When Mn4Nb2O9 (P-3c1) is calculated with B3LYP, the length of lattice vector a is 5.345 angstrom and the unit cell dimension c is 14.485 angstrom. In the lab, it shows a = 5.335, c = 14.32 Å (Nb2Mn4O9 type).

When andradite (Ca3Fe2Si3O12) is calculated with r2SCAN meta-GGA, the volume is 11 Å³/atom. Measurements on it find a volume of 10.97 Å³/atom (293 K, diffraction).